Simulation summary

Within r²SCAN+U, orthorhombic SnVO4 (No. 65) is found to have an OH adsorption free energy of 0.35 eV, an overpotential for the oxygen evolution reaction (OER) of 1.22 V and a ΔG_O* − ΔG_OH* of 0.98 eV.
The (010) surface of In5Bi2Te (Cm) was studied in RPBE, where its surface energy σ equals 0.15 J/m^2.
6H-SiC was studied in HSE06 with spin-orbit coupling where it matters, at 300 K, where its density of states effective mass for electrons mde with the HSE06 hybrid functional equals 1.81 m0.
Within HSE06, MgCd3Se4 (P-43m) is found to have a Nv*K* for holes (HSE06) of 1.9, a HSE06 hole effective mass along the lightest direction of 0.86 m0, a HSE06 hole effective mass along the heaviest direction of 0.86 m0, a smallest HSE06 direct gap between the top two valence bands near the band edge of 0.00 eV, an assured hole Fermi surface complexity factor (HSE06) of 1.9 and an assured hole DOS mass mdh calculated with the HSE06 hybrid functional of 1.32 m0.
triclinic K8Ag8Bi7AlCl40 (No. 2) was studied in HSEsol, where its enthalpy of formation equals -1.25 eV/atom.
Within r2SCAN, Pt7Sn8WS8 (P1) is found to have a ρ of 9.67 g/cc and a cohesive energy of 4.60 eV/atom.
Within derived from HSE06, and from the study of self-trapping (r²SCAN, with the carrier's self-interaction removed), with any spin-orbit correction, orthorhombic ZnSn2O5 (No. 63) is found to have a calculated bandgap with any SOC correction, minus the depth of the hole polaron level of 1.76 eV.
orthorhombic BaY2Te4 (No. 62) was studied in r²SCAN+rVV10, where its atomic volume equals 35.5 Å3/atom. In the lab, it shows a volume of 34.95 Å³/atom (diffraction).